compound & space group & experiment & method & calculated VBM–CBM gap [eV] \\
\hline
KPd2Se3 & P-3m1 & - & hybrid DFT (HSE06) & 1.18 \\
potassium hexachlorotitanate (K2TiCl6) & I4/m & - & r²SCAN+rVV10 & 2.42 \\
AlGeS3 & R-3 & - & hybrid DFT (HSE06) & 2.78 \\
delafossite silver aluminate & R-3m & band gap 3.2 eV (3-layer polytype, powder, diffuse reflectance) & hybrid DFT (HSE06) & 2.84 \\
Tl2Cu2HfS4 & C2/m & - & hybrid DFT (HSE06) & 1.19 \\
Na2Ge3P3 & C2/m & - & hybrid DFT (HSE06) & 1.73 \\
Cs3RbO2 & R-3m & - & hybrid DFT (HSE06) & 2.03 \\
Ba5Ca3Nb9O27 & Cmm2 & - & DFT (r2SCAN) & 0.00 \\
ScIn(BO3)2 & R-3 & - & DD-r²SCANH with spin-orbit coupling & 7.48 \\
Ag2Os3O9 & Im-3 & - & DFT (r2SCAN) & 0.00 \\
NbS2Cl2 & Cm & NbS2Cl2 (C2/m): band gap 1.89 eV (single crystal, 298 K, indirect, optical absorption) & hybrid DFT (HSE06) & 1.95 \\
rubidium dihydrogen phosphate (RbH2PO4) & P1 & - & hybrid DFT (HSE06) & 6.77 \\
Ba2NI & R3m & - & DD-r²SCANH with spin-orbit coupling & 2.61 \\
CsCdScSe3 & Cmcm & - & hybrid DFT (HSE06) & 2.62 \\
CaMgTi2O6 & P4_2/nmc & - & DFT (r2SCAN) & 2.80 \\
RbTl2Cr3O12 & P-3 & - & hybrid DFT (HSE06) & 3.07 \\